We ran GGA-PBE on ZnAl2P2I2 in C2 and found that its calculated minimum direct energy gap is 1.595 eV.
When Cs2CaSnBr6 in P4/mmm (at 1 GPa) is calculated with HSE06@PBE, the calculated minimum direct energy gap is 1.597 eV.
When CsKGe2Br6 in Pm is calculated with rev-vdW-DF2, the calculated minimum direct energy gap is 3.152 eV.
When an atomically thin sheet of PbO (lead(II) oxide) is calculated with PBE0, the calculated minimum direct energy gap is 4.096 eV.
We ran GW (G₀W₀@PBE) on Ga<sub>2</sub>AlPAs<sub>2</sub> in No. 156 ((0001) plane strained biaxially by -1%) and found that its calculated minimum direct energy gap is 1.620 eV.
We ran HSE06 hybrid DFT on Li<sub>2</sub>TaAsO<sub>6</sub> in No. 83 and found that its calculated minimum direct energy gap is 2.937 eV.
When InGaAlP3 in P3m1 (+3.6% shear strain between [1-100] and [0001]) is calculated with GLLB-SC, the calculated minimum direct energy gap is 1.773 eV.
When an atomically thin sheet of Ge<sub>2</sub>BiSb<sub>3</sub>Te<sub>8</sub> (+0.75% in-plane biaxial strain) is calculated with GLLB-SC, the calculated minimum direct energy gap is 0.764 eV.
When MgZnO<sub>2</sub> in No. 156 is calculated with PBE0@PBE, the calculated minimum direct energy gap is 4.329 eV. As measured, MgZnO2 (alloy, P63mc) has a band gap of 4.5 eV (film).
When perovskite barium zirconium sulfide in No. 62 ((010) plane strained biaxially by +3%) is calculated with PBE0@PBE, the calculated minimum direct energy gap is 2.704 eV. In the lab, unstrained BaZrS3 (distorted perovskite, Pnma) shows a band gap of 1.81 eV (ceramic, 300 K, photoluminescence).
When tetragonal barium peroxide (-1% strain applied along the [100] axis) is calculated with GLLB-SC, the calculated minimum direct energy gap is 5.382 eV.
When O3-type sodium cobalt oxide (under an applied pressure of 15 GPa) is calculated with GGA-PBE, the calculated minimum direct energy gap is 1.105 eV.